First-principles data

BSb₃As₄ in #38 by MACE-MPA-0 (machine-learned potential) (remark: doubtful: it relaxed to a cell whose proportions differ from the given one's by over 8%) => lowest zone-center optical phonon frequency (negative if imaginary) 15.12 cm⁻¹
D022 TaAl₃ in #139 by SevenNet-0 (machine-learned potential) => lowest zone-center optical phonon frequency (negative if imaginary) 122.2 cm⁻¹
Sr₂NiReO₆ in #225 by SevenNet-l3i5 (machine-learned potential) => lowest zone-center optical phonon frequency (negative if imaginary) -117.0 cm⁻¹
zincblende ZnS, uniaxial strain ε = -0.5% along [110] by DFT-PBE => lowest zone-center optical phonon frequency (negative if imaginary) 261.3 cm⁻¹, relative permittivity εr (electronic contribution, averaged over directions) 5.921, n∞ (orientational average) 2.433 [experiment: unstrained ZnS (F-43m): refractive index 2.37 (at 589 nm); unstrained ZnS (zincblende, F-43m): electronic permittivity 5.07]
ordered Sc₀.₇₅Al₀.₂₅N in #221 by DFT (LDA) => lowest zone-center optical phonon frequency (negative if imaginary) 75.05 cm⁻¹
PbCaZr₂O₆ in #65 by r2SCAN+rVV10 => lowest zone-center optical phonon frequency (negative if imaginary) -113.3 cm⁻¹
Cs₂AgInCl₆ double perovskite, pressure: 2 GPa by DFT-PBE => lowest zone-center optical phonon frequency (negative if imaginary) 31.13 cm⁻¹, optical birefringence (extraordinary minus ordinary) 0.000
ordered Mg₀.₅Zn₀.₅O in #12, uniaxial strain ε = +2% along [010] by DFT-r2SCAN => lowest zone-center optical phonon frequency (negative if imaginary) 123.4 cm⁻¹, relative permittivity εr (electronic contribution, averaged over directions) 3.843, n∞ (orientational average) 1.960
Ta₃Ge₂Si₄ in #42 by MACE-MPA-0 (machine-learned potential) => lowest zone-center optical phonon frequency (negative if imaginary) 91.55 cm⁻¹
zincblende InP in #216, -4.5% (001) biaxial strain, out-of-plane dimension fixed by DFT (LDA) => lowest zone-center optical phonon frequency (negative if imaginary) 341.4 cm⁻¹
MgIn2HfO6 in P-3m1, +2.25% uniaxial strain along [11-20], other dimensions held by DFT-r2SCAN => lowest zone-center optical phonon frequency (negative if imaginary) 69.27 cm⁻¹, relative permittivity εr (electronic contribution, averaged over directions) 4.363, n∞ (orientational average) 2.089
AlTaO4 in I41/amd by DFT-PBEsol => lowest zone-center optical phonon frequency (negative if imaginary) 136.4 cm⁻¹
HfSi₄C₅ in #119 by DFT-PBEsol => lowest zone-center optical phonon frequency (negative if imaginary) 94.89 cm⁻¹
MgHgZnO3 in P3m1 by DFT-r2SCAN => lowest zone-center optical phonon frequency (negative if imaginary) 23.49 cm⁻¹
4H-Ge, -4.5% (0001) biaxial strain by Tersoff (force field) => lowest zone-center optical phonon frequency (negative if imaginary) 81.13 cm⁻¹
Ba3VO5 in I4/mcm by DFT (LDA) => lowest zone-center optical phonon frequency (negative if imaginary) -63.14 cm⁻¹
layered hexagonal ScN by DFT-PBE => lowest zone-center optical phonon frequency (negative if imaginary) 226.9 cm⁻¹
GaAlO₃ in #155, pressure: 5 GPa by DFT-PBE => lowest zone-center optical phonon frequency (negative if imaginary) 187.5 cm⁻¹
cubic perovskite YAlO₃ by DFT-PBEsol => lowest zone-center optical phonon frequency (negative if imaginary) -98.74 cm⁻¹
ordered Ge₀.₅Si₀.₅S₂ in #82, uniaxial strain ε = +3% along [001] by PET-OMat-S (machine-learned potential) => lowest zone-center optical phonon frequency (negative if imaginary) 96.24 cm⁻¹
ordered Si₀.₅Sn₀.₅ in #51, +1.5% (001) biaxial strain by DFT-PBE => lowest zone-center optical phonon frequency (negative if imaginary) 61.48 cm⁻¹
GeSi₅C₅Sn in #156 by SevenNet-l3i5 (machine-learned potential) => lowest zone-center optical phonon frequency (negative if imaginary) 66.92 cm⁻¹
HfWO5 in Pc by PET-MAD-S 1.6 (machine-learned potential) => lowest zone-center optical phonon frequency (negative if imaginary) 29.64 cm⁻¹
HfSe2, sheet by DFT-PBE => lowest zone-center optical phonon frequency (negative if imaginary) 89.96 cm⁻¹
Ti₅ZrN₆ in #164 by PET-OMat-S (machine-learned potential) => lowest zone-center optical phonon frequency (negative if imaginary) 103.8 cm⁻¹
Cs₂GeBrI₅ in #107 by PET-OMAD-S (machine-learned potential) => lowest zone-center optical phonon frequency (negative if imaginary) 20.32 cm⁻¹
ordered SnGe₁.₅Si₀.₅N₄ in #12 by MACE-MPA-0 (machine-learned potential) => lowest zone-center optical phonon frequency (negative if imaginary) 114.6 cm⁻¹
NaGa₄ in #139, +1% uniaxial deformation along [001], cell otherwise fixed by PET-OMat-S (machine-learned potential) => lowest zone-center optical phonon frequency (negative if imaginary) 57.67 cm⁻¹
SnMoS₄ in #187, uniaxial strain ε = +1.5% along [0001] by PBE+D3(BJ) => lowest zone-center optical phonon frequency (negative if imaginary) 33.38 cm⁻¹
ordered Ge₀.₇₅Si₀.₂₅ in #186, -2.4% (0001) biaxial strain by GFN1-xTB (tight binding) => lowest zone-center optical phonon frequency (negative if imaginary) 41.59 cm⁻¹
OsSb₂ in #58, uniaxial strain ε = +2% along [100] by DFT-PBEsol => lowest zone-center optical phonon frequency (negative if imaginary) 91.11 cm⁻¹
GeSi3 in P2/m, -1.6% biaxial strain in the (100) plane by SevenNet-0 (machine-learned potential) => lowest zone-center optical phonon frequency (negative if imaginary) 105.4 cm⁻¹